{"compound": "ordered HgSe0.5Te0.5", "space_group": "P3m1", "method": "Stillinger-Weber (force field)", "bulk modulus K [GPa]": 46}
{"compound": "Ga2Al2NP3", "space_group": "Pm", "method": "PBE", "bulk modulus K [GPa]": 87}
{"compound": "Co5Pd", "space_group": "P-3m1", "method": "MACE-MPA-0 (machine-learned potential)", "bulk modulus K [GPa]": 188}
{"compound": "TaSbO5", "space_group": "Amm2", "method": "SevenNet-l3i5 (machine-learned potential)", "bulk modulus K [GPa]": 178}
{"compound": "YPdCd", "space_group": "F-43m", "method": "PBE", "bulk modulus K [GPa]": 69}
{"compound": "In3NP2", "space_group": "P3m1", "method": "PET-OMat-S (machine-learned potential)", "bulk modulus K [GPa]": 69}
{"compound": "MnFe2Co4Ni5", "space_group": "Pmm2", "method": "MEAM (force field)", "bulk modulus K [GPa]": 196}
{"compound": "rock-salt cadmium(II) selenide", "measured": "bulk modulus = 74 GPa (6-coordinate, high-pressure phase)", "method": "PBE", "bulk modulus K [GPa]": 61}
{"compound": "luzonite-type In0.75Ga0.25As", "space_group": "P-43m", "method": "r2SCAN+rVV10", "bulk modulus K [GPa]": 63}
{"compound": "wurtzite indium monoantimonide", "measured": "InSb (F-43m): bulk modulus = 47.3 GPa", "method": "PBE", "bulk modulus K [GPa]": 37}
{"compound": "Rb2HgCrF6", "space_group": "Fm-3m", "method": "SevenNet-l3i5 (machine-learned potential)", "bulk modulus K [GPa]": 36}
{"compound": "CsCl-type LaIn", "space_group": "Pm-3m", "method": "LDA", "bulk modulus K [GPa]": 59}
{"compound": "WRuN2", "space_group": "P63/mmc", "method": "PET-OMat-S (machine-learned potential)", "bulk modulus K [GPa]": 284}
{"compound": "diamond-cubic Ge", "space_group": "Fd-3m", "measured": "bulk modulus = 77.2 GPa (diamond, 298 K)", "method": "LDA", "bulk modulus K [GPa]": 71}
{"compound": "CuZn2O3", "space_group": "P3m1", "method": "SevenNet-0 (machine-learned potential)", "bulk modulus K [GPa]": 127}
{"compound": "ordered Cd0.5Hg0.5S", "space_group": "P-4m2", "system": "on the lattice of CdHgSe2", "method": "PBEsol", "bulk modulus K [GPa]": 30}
{"compound": "cadmium(II) sulfide", "space_group": "P63mc", "system": "on the lattice of CdSe", "measured": "unstrained CdS (P63mc): bulk modulus = 61.5 GPa", "method": "SevenNet-0+D3(BJ) (machine-learned potential)", "bulk modulus K [GPa]": 30}
{"compound": "VWO4", "space_group": "I-4m2", "method": "PBEsol", "bulk modulus K [GPa]": 211}
{"compound": "K2NiO2", "space_group": "I4/mmm", "method": "MACE-MPA-0 (machine-learned potential)", "bulk modulus K [GPa]": 37}
{"compound": "GeSi2", "space_group": "Cm", "method": "PBEsol", "bulk modulus K [GPa]": 85}
{"compound": "Ti3InN4", "space_group": "Pm-3m", "system": "on the lattice of Zr3InN4", "method": "PBE", "bulk modulus K [GPa]": 94}
{"compound": "RbIn3Se2", "space_group": "P6/mmm", "method": "PET-OMAD-S (machine-learned potential)", "bulk modulus K [GPa]": 29}
{"compound": "tetragonal silicon(IV) sulfide", "space_group": "I-42d", "method": "LDA", "bulk modulus K [GPa]": 35}
{"compound": "fcc metallic silver", "measured": "bulk modulus = 102 GPa (fcc, 298 K, from elastic constants)", "method": "LDA", "bulk modulus K [GPa]": 139}
{"compound": "CsCl-type nickel monoaluminide", "measured": "bulk modulus = 158 GPa", "method": "LDA", "bulk modulus K [GPa]": 190}
{"compound": "Hg2SSe", "space_group": "P3m1", "method": "PET-OMat-S (machine-learned potential)", "bulk modulus K [GPa]": 45}
{"compound": "In3As2Sb", "space_group": "Pm", "method": "MACE-MPA-0+D3(BJ) (machine-learned potential)", "bulk modulus K [GPa]": 50}
{"compound": "TiWSi4", "space_group": "Amm2", "method": "PET-OMat-S (machine-learned potential)", "bulk modulus K [GPa]": 151}
{"compound": "Ni", "space_group": "Fm-3m", "measured": "bulk modulus = 186 GPa (fcc)", "method": "PBE", "bulk modulus K [GPa]": 197}
{"compound": "L21 VFe2Al", "method": "PBE", "bulk modulus K [GPa]": 219}
{"compound": "zirconium(III) nitride", "space_group": "Fm-3m", "system": "on the lattice of TiN", "measured": "unstrained ZrN (cubic rocksalt, Fm-3m): bulk modulus = 249 GPa", "method": "MACE-MPA-0 (machine-learned potential)", "bulk modulus K [GPa]": 677}
{"compound": "CdAs", "space_group": "Pbca", "method": "PBE", "bulk modulus K [GPa]": 49}